Calculated properties

## AgInSn (P42/mmc)
hybrid DFT (HSE06) results
lowest zone-center optical phonon frequency (negative if imaginary): 33.16 cm⁻¹

## hexagonal close-packed titanium
DFT (PBEsol) results
lowest zone-center optical phonon frequency (negative if imaginary): 128.2 cm⁻¹

## vanadium monoxide (P4/nmm)
optPBE-vdW results
volume: 9.1 Å3/atom
lab value: VO (Fm-3m): volume = 8.74 Å³/atom (diffraction)

## SnSSe (Pmn21)
HSE06+D3(BJ) results
calculated min. direct gap: 1.618 eV

## TaVMoRu (P4mm)
hybrid DFT (HSE06) results
lowest zone-center optical phonon frequency (negative if imaginary): 136.6 cm⁻¹

## Hg6S5Se (P3m1)
DFT (PBEsol) results
formation enthalpy: -0.20 eV per atom

## NiPtV10 (P-1)
MACE-MPA-0 (machine-learned potential) results
incompressibility: 206 GPa

## Al3CuSb2Te2 (P-4m2)
hybrid DFT (HSE06) results
calculated min. direct gap: 1.680 eV
directional harmonic mean hole mass ⟨1/mh*⟩⁻¹: 0.266 m0